Crystal & Symmetry & System & experiment & Method & Computed band gap [eV] \\
\hline
cubic BaZrO3 & Pm-3m & +2% uniaxial strain along [111], other dimensions held & unstrained BaZrO3 (Pm-3m): band gap = 5.02 eV (powder, diffuse reflectance) & HSE06@PBE & 4.93 \\